Simulation summary

Measurements on LiMnO2 (Pmmn) find a = 2.811, b = 4.58, c = 5.755 Å (diffraction, on the paper's own axes) and a density of 4.2 g/cm³ (orthorhombic). orthorhombic lithium manganese dioxide was studied in r2SCAN, where its cell length a equals 2.798 Å, its lattice parameter b equals 4.557 Å, its unit cell dimension c equals 5.708 Å, its crystallographic density D_x equals 4.283 g cm⁻³, its average nearest-neighbor distance equals 1.944 Å and its shortest O nearest-neighbour distance equals 1.898 Å.
Within MACE-MPA-0 (machine-learned potential), CdMgSn2O6 (space group R3) is found to have an atomic volume of 12.5 Å³ per atom.
Within HSE03, MnZnOS (space group P3m1) (-2.25% uniaxial strain along [0001]) is found to have a highest spin moment of any atom of 4.559 μ_B.
Within PBEsol, a freestanding sheet of Sn2Ge2Se5S3 (isotropic in-plane strain of +2.4%) is found to have a calculated direct gap E_g,dir of 0.550 eV.
Ga8Te3Se3S2 (space group #156) was studied in LDA (remark: doubtful: it includes the strain energy of another functional's geometry), where its ΔH_f equals -0.44 eV/atom.
InGaSbP (space group #160) was studied in PBEsol, where its calculated E_g equals 0.00 eV.
MnGa2As3O12 (space group #5) was studied in PBE+U, where its highest spin moment of any atom equals 3.860 μ_B.
LaAs3O9 (space group #20) was studied in r2SCAN, where its harmonic average of the effective mass of holes over crystal directions equals 2.551 m0.
Within HSE03, a freestanding sheet of WTeSe is found to have a calculated direct gap E_g,dir of 1.779 eV.
Sr2CrCoO6 (space group #123) was studied in PBEsol, where its magnetic moment per atom equals 0.36 μB per atom.
In experiments on Zn0.8Mg0.2O (alloy, Fm-3m), the smallest direct gap is 4.73 eV (film, abstract says band gap). Within PBEsol, MgZn4O5 (space group R-3m) is found to have a calculated direct gap E_g,dir of 1.174 eV.
RuBC (space group #186) was studied in PBEsol, where its density of states within about 0.2 eV of the Fermi energy equals 0.573 states/eV per atom.